Calculations on Al2Zr5C3 (R-3m, No. 166) (at the lattice parameters of Ti5Al2C3) with GGA-PBE yield an average nearest-neighbour interatomic distance of 2.290 Å and an average distance from the Zr site to its first coordination shell of 2.189 Å. Calculations on BAs (P-6m2) with HSE03 yield a calculated energy gap of 0.80 eV. In the lab, BAs (F-43m) shows a band gap of 1.8 eV (approximate value). Calculations on Zn3Cd4SeTe6 (Cm) with PBE+D3 yield a formation enthalpy of -0.36 eV atom⁻¹. With GGA-PBEsol, we obtain for Zr2CN (P4/mmm, No. 123) ((100) in-plane biaxial strain of +1.5%) a volume per atom of 12.5 A^3/atom. Calculations on Au4In3Sn (Pmm2) with GGA-PBE (remark: doubtful: the k-mesh, or the interpolation on it, may be too coarse) yield a density of states within about 0.2 eV of the Fermi energy of 0.317 states/eV per atom. Calculations on hexagonal WS2 with optB88-vdW yield a m_e* of 0.58 m₀. Calculations on ordered Ba0.5Ca0.5WO4 (I-4, No. 82) ((001) in-plane biaxial strain of -1%) with AM05 yield a calculated energy gap of 4.27 eV. Calculations on ordered Sn0.5Ge0.25Si0.25 (Pm, No. 6) (shear strain of +3.6% between the [010] and [100] directions) with SevenNet-0 (machine-learned potential) yield a strain energy of 1.751 meV/atom and a shear stress τ of 0.541 GPa. Calculations on C3Sn3N8 (P-6) (at 10 GPa) with HSE06@PBE yield a calculated energy gap of 1.41 eV. Calculations on ordered W0.5Mo0.5S1.5Te0.5 (P3m1, No. 156) with GW (G0W0@PBE) yield a calculated minimum direct band gap of 1.671 eV. With DFT-LDA, we obtain for CaNb2O6 (Pbcn) a unit cell dimension a of 14.85 Å, a b lattice parameter of 5.639 Å, a cell parameter along the c axis of 5.153 Å, a ρ_calc of 4.955 g cm⁻³, an average nearest-neighbour interatomic distance of 1.905 Å and a d_min(O–first shell) of 1.782 Å. Measurements on it find a = 14.986, b = 5.748, c = 5.225 Å (powder, X-ray diffraction, on the paper's own axes) and a density of 4.78 g/cm³ (orthorhombic, single crystal, X-ray density, X-ray diffraction). With PET-OMat-S (machine-learned potential), we obtain for ordered CsPbCl1.5Br1.5 (P-4m2, No. 115) a volume per atom of 40.6 A^3/atom.